Calculated properties

DFT (PBEsol) run on La2PdPtSi2 [Pc, monoclinic] finished: volume = 21.6 Å³ per atom
rVV10 run on Tl3Ga3Se4Te2 [Cm, monoclinic] finished: volume = 31.1 Å³ per atom
rev-vdW-DF2 run on ordered HfPt2Se4Te1.5S0.5 [P1, triclinic] finished: volume = 23.8 Å³ per atom
PET-MAD-S 1.6 (machine-learned potential) run on Ta4InSe4S4 [F-43m] finished: volume = 22.4 Å³ per atom
DFT (PBEsol) run on Ca2Zn4Al3Sn [C222, orthorhombic] (remark: doubtful: it relaxed to a cell whose proportions differ from the given one's by over 8%) finished: volume = 19.4 Å³ per atom
r2SCAN meta-GGA run on ordered BeGeP0.5Sb0.5As [C2, monoclinic] finished: volume = 20.5 Å³ per atom
MACE-MPA-0 (machine-learned potential) run on cesium magnesium bromide [P63/mmc, hexagonal] finished: volume = 34.8 Å³ per atom
r2SCAN meta-GGA run on Ga6NSb3As2 [Pm, monoclinic] finished: volume = 23.6 Å³ per atom
DFT (PBEsol) run on YScTi2V2Ir4 [C222, orthorhombic] (remark: doubtful: it relaxed to a cell whose proportions differ from the given one's by over 8%) finished: volume = 17.8 Å³ per atom
MACE-MPA-0 (machine-learned potential) run on Pd2Mn2PtNi2 [Amm2, orthorhombic] (remark: not the ground state) finished: volume = 13.9 Å³ per atom
DFT (PBEsol) run on ScPtGa [Pnma, orthorhombic] finished: volume = 16.9 Å³ per atom
HSE06 hybrid DFT run on AgZn2AlSe4 [I-42m, tetragonal] finished: volume = 24.0 Å³ per atom
PET-OMat-S (machine-learned potential) run on CuFeCoGe2 [Pmma, orthorhombic] finished: volume = 13.0 Å³ per atom
MACE-MPA-0 (machine-learned potential) run on Hf2MoPtSi2 [Pmc21] finished: volume = 16.4 Å³ per atom
r2SCAN meta-GGA run on ordered In0.5Al0.5N [Pna21, orthorhombic] finished: volume = 12.7 Å³ per atom
DFT (PBEsol) run on Sc2Ta5VRu8 [I4/mmm, tetragonal] finished: volume = 15.2 Å³ per atom
DFT (PBEsol) run on ReO3-type scandium fluoride finished: volume = 16.3 Å³ per atom [experimental value: volume = 16.15 Å³/atom (300 K, diffraction)]
r2SCAN meta-GGA run on CsRbPdSe2 [Imm2, orthorhombic] finished: volume = 31.3 Å³ per atom
EAM (force field) run on MoFe2Co2 [P-1] finished: volume = 12.2 Å³ per atom
DFT (PBEsol) run on RbInSeS [P2/m, monoclinic] finished: volume = 26.6 Å³ per atom
DFT (PBEsol) run on ordered HgSn0.5Si0.25Ge0.25As2 [Amm2, orthorhombic] finished: volume = 26.4 Å³ per atom
r2SCAN meta-GGA run on ordered YbNi2As0.5P1.5 [Amm2, orthorhombic] finished: volume = 14.3 Å³ per atom
DFT (PBEsol) run on Zr3Fe [Cmcm] finished: volume = 19.1 Å³ per atom [experimental value: volume = 20.09 Å³/atom (diffraction)]
MACE-MPA-0 (machine-learned potential) run on ordered Nb2Te2.5S0.5 [Cm, monoclinic] finished: volume = 25.2 Å³ per atom
HISS run on ordered LaAl0.75Ga0.25O3 [P-1, triclinic] finished: volume = 11.0 Å³ per atom
HSE06 hybrid DFT run on HgZn2Te3 [I-4m2, tetragonal] finished: volume = 31.0 Å³ per atom
r2SCAN meta-GGA run on Al4N3P [Pm, monoclinic] finished: volume = 12.4 Å³ per atom
PET-OMat-S (machine-learned potential) run on Ni7PtSi4 [I-42m, tetragonal] finished: volume = 12.9 Å³ per atom
Stillinger-Weber (force field) run on ordered Cd0.25Hg0.75S0.75Se0.25 [P1, triclinic] finished: volume = 25.8 Å³ per atom
MACE-MPA-0 (machine-learned potential) run on Ni2AuIn2 [P4/mbm, tetragonal] finished: volume = 16.8 Å³ per atom
PET-OMat-S (machine-learned potential) run on Ti4MnRh3 [P4/mmm, tetragonal] finished: volume = 14.5 Å³ per atom
PET-MAD-S 1.6 (machine-learned potential) run on Zr5Cu2In [I4/mmm, tetragonal] finished: volume = 19.6 Å³ per atom